GGA-PBE predicts that C2SnTi (space group R-3m) (at 6 gigapascals) has a density of states within about 0.2 eV of the Fermi energy of 0.215 states/eV per atom and a mean Fermi velocity ⟨vF⟩ of 5.260 10⁵ m/s.
WC predicts that rock-salt BrNa has a calculated energy gap of 4.1 eV. As measured, it has a band gap of 7.5 eV (NaCl structure, approximate value).
GGA-PBEsol predicts that MgO6Zn5 (space group P3m1) has an E_f of -1.7 eV/atom.
bond-order (force field) predicts that wurtzite CdTe (+0.5% uniaxial deformation along [1-100]) has a volume of 34 Å³/atom. In experiments on unstrained CdTe (F-43m), the volume is 34.01 Å³/atom (diffraction).
GGA-PBEsol gives O8TiV3 (space group Pmmm) a lattice parameter a of 2.846 Å, a cell parameter along the b axis of 6.426 Å, a cell length c of 6.460 Å, a D_calc of 4.620 g/cm^3 and an average nearest-neighbor distance ⟨dNN⟩ of 1.914 Å.
GGA-PBEsol gives cubic NZr a density of states within about 0.2 eV of the Fermi energy of 0.324 states/eV per atom.
PET-OMat-S+D3(BJ) (machine-learned potential) predicts that In2N5Sc3 (space group C2/m) (remark: without LO-TO splitting) has a highest optical phonon frequency at Γ of 578 cm^-1.
GGA-PBE predicts that AsPSiZn (space group R3m) (biaxially strained by -2% in the (0001) plane) has a volume of 20 Å³/atom.
GFN1-xTB (tight binding) predicts that SnSi3C4 (space group P3m1) has a volume of 12 Å³/atom.
GGA-PBEsol gives a two-dimensional (2D) nanosheet of S2Se2SnTi a vacuum work function of 5.9 eV.
MACE-MPA-0 (machine-learned potential) predicts that rock-salt YSe (space group Fm-3m) (+2.4% biaxial strain in the (001) plane) (remark: without LO-TO splitting) has a highest optical phonon frequency at Γ of 176 cm^-1.
GGA-PBE gives Fe3Mn2Ni5 (space group P2/m) (biaxially strained by +1.5% in the (001) plane) a density of states within about 0.2 eV of the Fermi energy of 0.729 states/eV per atom, a spin polarization near EF of -41.96 %, a maximum local spin moment of 3.357 Bohr magnetons, an E_strain of 4.216 meV atom⁻¹ and a ⟨σ∥⟩ (tension positive) of 3.651 GPa.
WC predicts that Al3NiPt (space group P3m1) (at 12 gigapascals) has a density of states within about 0.2 eV of the Fermi energy of 0.199 states/eV per atom.
GGA-PBE gives Hg4S5Zn (space group R3m) (biaxially strained by -0.8% in the (10-10) plane) a volume of 25 Å³/atom.
r2SCAN+D3(BJ) predicts that PtS4Sn (space group P2/m) (lattice parameters set to TiPtS4 values) has a hole eff. mass (directional harmonic avg.) of 0.725 m_e.
GGA-PBE gives PdPtSi2 (space group Pmn2_1) (+2% strain along [010], no Poisson relaxation) a calculated energy gap of 0.0 eV.
HSE predicts that BiLi2NbO6 (space group Amm2) has a calculated energy gap of 1.8 eV.
r2SCAN+D3(BJ) gives klockmannite CuSe (space group P6_3/mmc) a calculated energy gap of 0.0 eV.
GGA-PBEsol predicts that a two-dimensional (2D) nanosheet of S4Se2W3 (uniaxial Δa/a0 = +3% at fixed transverse dimensions, with a the shortest lattice vector) (remark: doubtful) has an electron affinity of 3.7 eV.
HSE06@PBE gives InGa2Al3N6 (space group Cm) (-2.4% biaxial strain in the (010) plane) a calculated min. direct gap of 3.490 eV.
DFT-LDA predicts that S3Sb4Te3 (space group C2/m) (at 3 gigapascals) has a calculated energy gap of 0.0 eV.
DFT-LDA predicts that CHfMoN (space group R3m) (lattice parameters set to TiMoCN values) has a density of states within about 0.2 eV of the Fermi energy of 0.340 states/eV per atom and a mean Fermi velocity ⟨vF⟩ of 5.865 10⁵ m/s.
PET-OMat-S (machine-learned potential) gives Al2AsGaSb2 (space group Imm2) an elastic-constant Debye temperature TD of 289.9 K.
GGA-PBEsol gives Si4TiV2W (space group Pmm2) (biaxially strained by -0.75% in the (100) plane) a lattice parameter a of 3.052 Å, a cell parameter along the b axis of 7.749 Å, a cell length c of 4.590 Å, a D_calc of 6.821 g/cm^3, an average nearest-neighbor distance ⟨dNN⟩ of 2.519 Å and a shortest V–X distance (X in the first shell) of 2.483 Å.